First-principles data

crystal  symmetry  system  method  remark  result  experiment
MnO2  Pnma  -  r2SCAN+U  -  D_calc 5.09 g cm⁻³; E_hull (compound itself excluded from the hull) -69 meV atom⁻¹  MnO2 (pyrolusite, P42/mnm): density 5 g/cm³ (specific gravity)
Sc2Pt3Si2  Pbam  -  r2SCAN meta-GGA  -  total magnetic moment per atom 0.00 μB/atom  -
TlF  Cmcm  -  GGA-PBE  -  formation enthalpy -1.73 eV per atom  TlF (Pbcm): formation enthalpy -312.5 kJ/mol (298 K)
MgV2O5  Cmcm  -  r2SCAN+rVV10  -  formation enthalpy -2.75 eV per atom  -
Fe2Co3  R-3m  -  r2SCAN meta-GGA  -  formation enthalpy -0.10 eV per atom  -
Ag2SrSiSe4  I-42m  -  HSE06 hybrid DFT  -  computed smallest direct gap 1.77 eV; D_calc 5.30 g cm⁻³; E_hull (compound itself excluded from the hull) -20 meV atom⁻¹  -
LiCoSeCl  I2_12_12_1  -  r2SCAN meta-GGA  -  D_calc 3.43 g cm⁻³; E_coh 3.52 eV per atom  -
Mg3NF3  Pm-3m  -  r2SCAN meta-GGA  -  total magnetic moment per atom 0.00 μB/atom  -
GaCrTe3  R3m  -  r2SCAN+rVV10  the magnetic order is undecided  total magnetic moment per atom 0.00 μB/atom  -
Li2BaEuSb2  P-3m1  -  r2SCAN meta-GGA  -  elastic shear modulus 26.7 GPa; Young's modulus 64 GPa  -
Rb2KCrO4  P21  -  r2SCAN+U  the crystal is unstable  O2 release energy 6.22 eV per molecule  -
NaMnVO4  Cmcm  -  r2SCAN+U  -  computed electronic band gap 2.73 eV  -
AcTaO4  I4_1/a  -  r2SCAN meta-GGA  -  r2SCAN high-frequency relative permittivity 3.87  -
NiPtRh2O6  R3  -  r2SCAN+U  -  incompressibility 230 GPa  -
Ga3Se2S  P3m1  -  r2SCAN meta-GGA  -  total magnetic moment per atom 0.00 μB/atom  -
AgRuF7  Imma  -  r2SCAN+rVV10  -  total magnetic moment per atom 0.00 μB/atom  -
Ir2Pt7B  P-6m2  -  r2SCAN meta-GGA  -  total magnetic moment per atom 0.00 μB/atom  -
Na2Pt2SnSi  P2_1  -  r2SCAN meta-GGA  -  formation enthalpy -0.47 eV per atom  -
K3BiO4  Pmn21  -  GGA-PBE  -  volume 24.0 Å³ per atom  K3BiO4 (P-1): volume 18.71 Å³/atom (diffraction)
MoCl3  Fddd  -  r2SCAN+U+rVV10  -  volume 24.3 Å³ per atom  MoCl3 (C2/c): volume 22.32 Å³/atom (diffraction)
Sr2MgMn2As2O2  I4/mmm  -  r2SCAN meta-GGA  -  maximum local magnetic moment 3.90 Bohr magnetons; magnetisation μ0M 0.00 T; energy of the lowest non-ferromagnetic order relative to the ferromagnetic state -506 meV per magnetic atom  -
HfNiRhSi  P6_3mc  -  GGA-PBE  -  D_calc 10.19 g cm⁻³; E_hull (compound itself excluded from the hull) 69 meV atom⁻¹; E_coh 6.17 eV per atom; DOS at EF 0.55 per eV per atom  -
Si15H4  F-43m  -  GGA-PBE  -  total magnetic moment per atom 0.00 μB/atom  -
MoIrAl2  P4/nmm  -  GGA-PBE  -  formation enthalpy -0.55 eV per atom  -
Ho3Pt3PbGe2  P-62m  -  GGA-PBE  -  D_calc 12.66 g cm⁻³; E_hull (compound itself excluded from the hull) 137 meV atom⁻¹; DOS at EF 0.43 per eV per atom  -
MoBe3  R-3m  -  GGA-PBE  -  formation enthalpy -0.02 eV per atom  -
TiAl  Pmma  -  r2SCAN meta-GGA  -  volume 16.2 Å³ per atom  -
KCoO2  I-42d  transition: Néel  PBE+U linear response, Monte Carlo  -  Néel point calculated by the linear-response method 706 K  -
AgPS  I-4  -  r2SCANh  -  volume 24.6 Å³ per atom  -
Ti2O2F  C2/c  -  r2SCAN+U  -  volume 11.6 Å³ per atom  -
RbYbO2  R-3m  -  r2SCAN meta-GGA  -  D_calc 7.35 g cm⁻³; E_hull (compound itself excluded from the hull) -117 meV atom⁻¹; E_coh 4.82 eV per atom  density 7.4 g/cm³
FeNi3C  Pm-3m  -  r2SCAN meta-GGA  -  formation enthalpy 0.19 eV per atom  -